Computed values

According to r2SCAN, Sn substituting for Cr in Na2ScCrO4 in P2/m (1 in 4) has a lattice constant a of 5.370 Å, a lattice constant b of 3.125 Å, a lattice constant c of 5.678 Å, a mean distance from the doped site to its 6 nearest neighbours of 2.218 Å and a change in volume per atom of 3.717 %. According to HSE06, an ultrathin sheet of ordered Sn$_{0.75}$Ge$_{0.25}$SSe has an ionization potential of 6.50 eV. According to HSE06, an In$_{i}^{0}$ center in Ga$_{5}$InP$_{3}$Sb$_{3}$ in No. 1 (24-atom cell, chemical potentials of the pure elements) (remark: doubtful: it includes the strain energy of another functional's geometry) has a formation energy of 2.88 eV. According to HSE06, an In$_{Te}^{0}$ center in In$_{3}$Te$_{3}$Y$_{10}$ in No. 189 (supercell of 32 atoms) has a density of states within about 0.4 eV of the Fermi level of 0.539 states/eV per atom. According to GW (G0W0@r²SCAN), N substituting for O (2-fold site) in TiO2 in I4/m (1 in 24) has a calculated widest gap near the Fermi level of 1.910 eV and a calculated gap between filled and empty levels of 1.910 eV. As measured, undoped TiO2 (phase not stated) has a band gap of 3.2 eV. At the HSE06 level, the (100) surface of FrCuO2 in Cmcm (5.5 Å film) shows a calculated smallest direct gap of 3.374 eV. At the PBEsol level, TaMn2Co3 in Cmmm shows a longitudinal speed of sound in a polycrystal of 5.644 km/s, a transverse speed of sound in a polycrystal of 3.021 km/s and an elastic Debye temperature of 436.0 K. At the PBEsol level, Ga$_{2}$S$_{4}$Se in No. 87 (remark: doubtful: the cell and its end members may not have kept one structure) shows an energy of mixing from Ga2Se5 and Ga2S5 in the I4/m structure of -62.68 meV/atom. According to r2SCAN, a Vac$_{Pb}^{0}$ center (site 1 of 3) in ordered PbSe$_{0.25}$Te$_{0.75}$ in No. 47 (supercell of 32 atoms) has a mean outward shift of the defect site's first shell of neighbours of 0.053 Å and a largest shift of a host atom of 0.247 Å. According to GW (G0W0@r²SCAN), herzenbergite (SSn) has a calculated widest gap near the Fermi level of 1.312 eV and a calculated gap between filled and empty levels of 1.312 eV. When it is measured, the band gap is 1.15 eV (orthorhombic layered, 80 K, optical absorption). At the DD-RSH-CAM level, a Vac$_{Na}^{0}$ center in ordered Rb$_{0.5}$Na$_{0.5}$MgP in No. 99 (supercell of 24 atoms) (remark: doubtful) shows a net spin moment of the cell of 1 μB. At the SOGGA level, a Vac$_{Pt}^{0}$ center in PtSiY in No. 62 (24-atom cell, chemical potentials of the pure elements) shows a formation energy of 3.29 eV. At the SOGGA11 level, a Hf$_{Y}$ center in cubic Laves phase Co$_{2}$Y (1 out of 8) shows a density of states within about 0.4 eV of the Fermi level of 1.371 states/eV per atom, a spin polarisation near the Fermi level of -47.14 %, a net spin moment of the cell of 13.88 μB and a largest spin moment on one atom of 1.020 μB. According to PBEsol, Cu substituting for Ni in Ru3Ni in P-6m2 (1 in 9) has a substitution energy of 0.23 eV. According to r2SCAN, PdTiZn$_{2}$ in No. 216 has a lattice constant a of 6.143 Å. At the SevenNet-0 (machine-learned potential) level, Mn$_{2}$Pt$_{3}$Ti in No. 65 (remark: not the ground state; doubtful: it relaxed to a cell whose proportions differ from the given one's by over 8%; without LO-TO splitting) shows a highest zone-center phonon of 224 cm-1. According to r²SCAN+SOC, a Sn$_{i}^{0}$ center in Ba$_{2}$LaPd$_{4}$Sn$_{3}$ in No. 115 (30-atom cell, chemical potentials of the pure elements) (remark: doubtful: it includes the strain energy of another functional's geometry) has a formation energy of 1.10 eV. At the PBEsol level, a Vac$_{H}^{0}$ center in a sheet of HI$_{2}$La (supercell of 64 atoms) shows an ionization potential of 4.18 eV. At the MACE-MPA-0 (machine-learned potential) level, Lu$_{2}$MgO$_{6}$Ti in No. 148 shows a volume of 11.8 Å³/atom. According to HSE06, a (100)-oriented surface of AsSr$_{2}$ in No. 139 (9.5-Å-thick slab) (remark: doubtful: it includes the strain energy of another functional's geometry) has a surface energy of 0.36 J/m2. According to PBEsol, CHf$_{6}$Sn in No. 148 has a formation energy of -0.36 eV/atom. At the r²SCAN+rVV10 level, a P$_{S}$ center in MoSTe in No. 187 (1 out of 8) shows a lattice constant a of 3.349 Å, a lattice constant c of 13.17 Å, a mean distance from the doped site to its 3 nearest neighbours of 2.453 Å and a change in volume per atom of -1.040 %. At the optB88-vdW level, GeRh$_{2}$Zn in No. 225 shows a density of states within about 0.2 eV of the Fermi level of 0.465 states/eV per atom and a mean Fermi velocity of 4.119 10⁵ m/s. At the PET-OMat-S (machine-learned potential) level, a (100)-oriented surface of Ge$_{2}$Ni$_{2}$Zr in No. 129 (5.7-Å-thick slab) shows a surface energy of 1.40 J/m2.